Computed values

DFT (LDA) run on As1 Ga1 In1 Sb1 (No. 25) finished: volume = 28.0 Å³/atom
DFT-PBE run on C1 Si3 (No. 115) finished: volume = 14.9 Å³/atom
PET-MAD-S 1.6+D3(BJ) (machine-learned potential) run on PbSrTi2O6 (Fm-3m), +2% uniaxial strain along [001] finished: volume = 12.0 Å³/atom
DFT-PBEsol run on C2 Ga1 V1 (No. 156), +2% biaxial strain parallel to (0001) finished: volume = 12.2 Å³/atom
PET-OMAD-S (machine-learned potential) run on Mo1 N1 (No. 194), uniaxially strained by -3% along [0001] finished: volume = 9.7 Å³/atom; vs expt.: unstrained Mo1 N1 (P63mc): volume = 10.01 Å³/atom (diffraction)
DFT-PBEsol run on Hg1 Mg2 Se1 Te2 (No. 156), -1.2% biaxial strain parallel to (0001) finished: volume = 30.9 Å³/atom
GFN1-xTB (tight binding) run on Se4 Ti1 Zr1 (No. 119), +4.5% biaxial strain parallel to (001) finished: volume = 24.6 Å³/atom; vs expt.: unstrained Se4 Ti1 Zr1 (P2/m): volume = 23.13 Å³/atom (diffraction)
PET-OMat-S (machine-learned potential) run on N2 Nb1 Zr1 (No. 187), uniaxially strained by +1.2% along [11-20] finished: volume = 11.5 Å³/atom
DFT-PBEsol run on C5 Si3 Ti2 (No. 160), +2.4% biaxial strain parallel to (0001) finished: volume = 11.7 Å³/atom
MACE-MPA-0 (machine-learned potential) run on Mo1 W6 (No. 148), +1.5% biaxial strain parallel to (0001) finished: volume = 16.2 Å³/atom
DFT-r2SCAN run on C3 Nb1 Si2 (No. 156), -2.4% biaxial strain parallel to (11-20) finished: volume = 11.3 Å³/atom
PET-MAD-S 1.6 (machine-learned potential) run on Al3 C3 In1 (No. 187), uniaxially strained by -0.5% along [0001] finished: volume = 13.6 Å³/atom
PET-MAD-S 1.6 (machine-learned potential) run on Pb2 S6 Sn1 Ti1 (No. 38) finished: volume = 28.1 Å³/atom
MACE-MPA-0+D3(BJ) (machine-learned potential) run on La4 O9 Y2 (No. 12), -2.25% biaxial strain parallel to (100) finished: volume = 15.0 Å³/atom
DFT-PBEsol run on Ni3Cu3Sn2 (Pmm2), -1% uniaxial strain along [001] finished: volume = 13.0 Å³/atom
DFT (LDA) run on Ba2 O6 Sn1 Ti1 (No. 123) finished: volume = 13.1 Å³/atom
DFT-PBEsol run on Ag2 Au1 Cd1 (No. 225) finished: volume = 17.4 Å³/atom
PBE+D3 run on wurtzite MgO (No. 186), +0.75% biaxial strain parallel to (0001) finished: volume = 12.3 Å³/atom; vs expt.: unstrained MgO (Fm-3m): volume = 9.34 Å³/atom (diffraction)
CHGNet 0.3.0+D3(BJ) (machine-learned potential) run on Hf1 O6 Sr2 Ti1 (No. 123), uniaxially strained by -1.5% along [100] finished: volume = 12.9 Å³/atom
SevenNet-0 (machine-learned potential) run on Nb6 Pd1 Pt1 (No. 123) finished: volume = 17.5 Å³/atom
PET-OMAD-S (machine-learned potential) run on Cu3 In1 (No. 164), 6 GPa finished: volume = 13.6 Å³/atom
DFT-PBEsol run on Ga3P2N (Cc), +3% uniaxial strain along [100] finished: volume = 17.0 Å³/atom
PBE+D3(BJ) run on AlBP2 (P-3m1), at 6 GPa finished: volume = 13.4 Å³/atom
DFT-PBE run on Ti3PtSi4 (Pm) finished: volume = 14.9 Å³/atom
DFT-r2SCAN run on BaAl4 (I4/mmm), at 1 GPa finished: volume = 23.1 Å³/atom
DFT-PBE run on MgCdZn2Te4 (Cm) finished: volume = 32.3 Å³/atom
DFT-PBE run on vacancy-ordered double perovskite Cs₂TiCl₆, 4 GPa finished: volume = 26.2 Å³/atom; vs expt.: Cs2TiCl6 (Fm-3m) at ambient pressure: volume = 29.64 Å³/atom (diffraction)
DFT-PBEsol run on Mo1 O5 W1 (No. 38) finished: volume = 13.0 Å³/atom
DFT-PBE run on KBBF (KBe₂BO₃F₂), -0.75% biaxial strain parallel to (0001) finished: volume = 12.3 Å³/atom; vs expt.: unstrained KBe2BO3F2 (R32): volume = 11.78 Å³/atom (diffraction)
PBE+D3(BJ) run on Bi1 S3 Sb1 (No. 12) finished: volume = 24.0 Å³/atom
PET-OMat-S (machine-learned potential) run on N5 Ti4 Zr1 (No. 12), uniaxially strained by -2% along [010] finished: volume = 10.1 Å³/atom
SevenNet-l3i5 (machine-learned potential) run on Ca1 O6 Pb1 Zr2 (No. 25) finished: volume = 15.0 Å³/atom